Simulation summary

Formula & Space group & Functional & Remark & Result & experiment \\
\hline
MoSe$_2$ (molybdenum(IV) selenide) & P31m, No. 157 & DFT-HSE06 & - & theoretical minimum direct energy gap 0.90 eV & MoSe2 (P63/mmc): smallest direct gap 1.54 eV (spectroscopic ellipsometry) \\
Hg$_2$GeSe$_4$ & I$\bar{4}$, No. 82 & r2SCAN+rVV10 & - & effective hole mass m$_h$* along the direction of largest mass 0.68 m_0; splitting between the top two valence bands at the VBM 0.00 eV; smallest splitting between the lowest and next conduction bands near the conduction band minimum 1.51 eV; smallest separation ΔE$_{min}$ to the next band for near-edge hole states 0.00 eV; heavier-carrier mean m* 0.67 m_0 & - \\
Rb2KTlCl4 & R3m & r2SCAN+rVV10 & without LO-TO splitting & highest phonon wavenumber at q = 0 (without LO–TO splitting) 153 1/cm & - \\
Ba7Ga2(PO4)6 & R3 & DFT-r2SCAN & - & lowest zone-center optical phonon frequency 44 1/cm; maximum zone-center phonon frequency without the nonanalytic correction 1118 1/cm & - \\
AuMg$_2$Na & Fm$\bar{3}$m, No. 225 & DFT-r2SCAN & - & lowest intraband plasma frequency over all polarization directions 6.97 eV; maximum plasma frequency over all directions 6.97 eV; √⟨v_F²⟩ 10.29 10⁵ m/s; resistivity–MFP product 10.8 10⁻¹⁶ Ω m²; resistivity times electron mean free path along the axis where the product is smallest 10.8 10⁻¹⁶ Ω m²; worst-axis ρλ product 10.8 10⁻¹⁶ Ω m² & - \\
YLaPbO$_2$ & C2/m, No. 12 & r2SCAN+rVV10 & - & spin polarization P of the electric current (P < 0 for minority spin) 0.0 %; √⟨v_F²⟩ 5.62 10⁵ m/s; lowest intraband plasma frequency over all polarization directions 0.77 eV; resistivity–MFP product 33.5 10⁻¹⁶ Ω m²; resistivity times electron mean free path along the axis where the product is smallest 14.4 10⁻¹⁶ Ω m²; worst-axis ρλ product 172.2 10⁻¹⁶ Ω m² & - \\
Al$_2$CuMg & Cmcm, No. 63 & DFT-r2SCAN & - & formation energy from the elements -0.19 eV atom⁻¹ & formation enthalpy -63.3 kJ/mol \\
Sm$_3$BO$_3$S$_3$ & P$\bar{1}$, No. 2 & r2SCAN+rVV10 & - & minimum optical vibrational frequency 68 1/cm; wavenumber of the highest vibrational mode at the Brillouin zone center with TO–LO splitting 1344 1/cm; combined spectral width of the hyperbolic regions 269 1/cm; wavenumber of the lowest infrared-active vibration 88 1/cm & - \\